Simulation summary

SnSe5 (space group C2/m) | G0W0 with spin-orbit coupling | computed bandgap 0.8 eV
Be3B7N7Te3 (space group P-3) | r2SCAN | computed bandgap 2.3 eV
NaSiBO4 (space group I-4) | HSE06 | computed bandgap 7.9 eV
LiSr7Bi3Te3 (space group R3) | HSE06 | computed bandgap 1.7 eV
Ca4Pt3 (space group I-43d) | r2SCAN | computed bandgap 0.0 eV
Li2Mg2Hg3Al2S9 (space group P1) | r2SCAN+rVV10 | computed bandgap 2.1 eV
tetragonal Tb2Ge2O7 | r2SCAN+rVV10 (remark: 4f levels left out) | computed bandgap 4.6 eV
Be4ZrN4 (space group C2/c) | HSE06 | computed bandgap 3.1 eV
Ag4PbMg13In2Te20 (space group I-4) | HSE06 | computed bandgap 0.9 eV
ordered HfNiSn0.5Ge0.5 (space group P-4m2) | HSE06 | computed bandgap 0.6 eV
Hf2TiO6 (space group P2_1/c) | HSE06 | computed bandgap 4.9 eV
PbCeTh2O8 (space group P4/mmm) | r2SCAN | computed bandgap 0.0 eV
La6Pt4Sn3 (space group I4/mcm) | r2SCAN | computed bandgap 0.0 eV
CaTbFeCoSi4 (space group P2_1/m) | r2SCAN (remark: 4f levels left out) | computed bandgap 0.0 eV
SiTeSe (space group C2/m) | HSE06 | computed bandgap 1.5 eV
BiTe (space group C2/m) | r2SCAN | computed bandgap 0.0 eV
BiNbO4 (space group C2/c) | HSE06 | computed bandgap 3.7 eV; vs measured: BiNbO4 (phase not stated): band gap 3.5 eV
Li8PbHg4Sn3Te16 (space group P-4m2) | HSE06 | computed bandgap 0.8 eV
Ba6RuO8 (space group I4/mmm) | r2SCAN | computed bandgap 0.0 eV
ordered Sn0.75Ge1.25O3 (space group R-3) | HSE06 | computed bandgap 3.5 eV
Pt2Hf7N6 (space group R-3m) | r2SCAN | computed bandgap 0.0 eV
HgZn17PdTe18 (space group Pmn2_1) | HSE06 | computed bandgap 1.4 eV
K6Sn2SiS9 (space group Pnma) | HSE06 | computed bandgap 1.8 eV
CdZrO3 (space group R-3) | HSE06 | computed bandgap 4.8 eV
CaAl2Si2-type BaCd2As2 (space group P-3m1), start: r²SCAN | GW (G0W0 from r2SCAN) | computed bandgap 1.0 eV; vs measured: band gap 0.73 eV (powder, photoluminescence)
Al2SnO4 (space group Ama2) | HSE06 | computed bandgap 4.7 eV
TiGeF6 (space group P2_13) | HSE06 | computed bandgap 4.9 eV
ordered BeSiSb0.5As1.5 (space group P1) | HSE06 | computed bandgap 1.4 eV
ScO2 (space group C2/m) | r2SCAN | computed bandgap 3.9 eV
ordered Mg0.25Cd0.25Zn0.5Se (space group I-42m) | G0W0 with spin-orbit coupling | computed bandgap 2.7 eV
ordered ZrSe1.5S1.5 (space group Pm) | HSE06 | computed bandgap 1.4 eV
Li2O (space group Pnma) | GW (G0W0 from r2SCAN) | computed bandgap 9.1 eV; vs measured: Li2O (Fm-3m): optical gap 6.6 eV (optical absorption)